Calculated properties

NiO (space group #225) by r²SCAN+U+rVV10 -> modulus of rigidity (G) 110 GPa, E 283 GPa; vs expt.: shear modulus 90.8 GPa (at 298 K, from the elastic constants), Young's modulus 220 GPa (298 K, fully dense)
cubic ScB12 by r²SCAN -> modulus of rigidity (G) 203 GPa, E 467 GPa
Ca5Hg3 (space group #140) by r²SCAN+rVV10 -> modulus of rigidity (G) 10 GPa, E 26 GPa
Y7Mn8SbTe8O48 (space group P-1) by r²SCAN+U -> modulus of rigidity (G) 69 GPa, E 179 GPa
K3BiAs6Se12 (space group #147) by r²SCAN+rVV10 -> modulus of rigidity (G) 12 GPa, E 29 GPa
InMoO4 (space group #13) by r²SCAN+rVV10 -> modulus of rigidity (G) 65 GPa, E 174 GPa
Ta4NiAl (space group P4/mcc) by r²SCAN -> modulus of rigidity (G) 117 GPa, E 295 GPa
Li2CdSiO4 (space group #62) by r²SCAN -> modulus of rigidity (G) 43 GPa, E 110 GPa
CsNa5Hg3 (space group #63) by r²SCAN -> modulus of rigidity (G) 4 GPa, E 11 GPa
MgAs2 (space group C2/m) by r²SCAN+rVV10 -> modulus of rigidity (G) 11 GPa, E 30 GPa
Cu2SeCl (space group I-42d) by r²SCAN -> modulus of rigidity (G) 11 GPa, E 31 GPa
Ti6C5 (space group #12) by r²SCAN -> modulus of rigidity (G) 173 GPa, E 409 GPa